(N2H6)Br2·2H2O (P21/c): theory against experiment

Volume
- calculated, r2SCAN+rVV10: 10.22 Å³/atom
- lab: 10.50 Å³/atom (223 K, diffraction)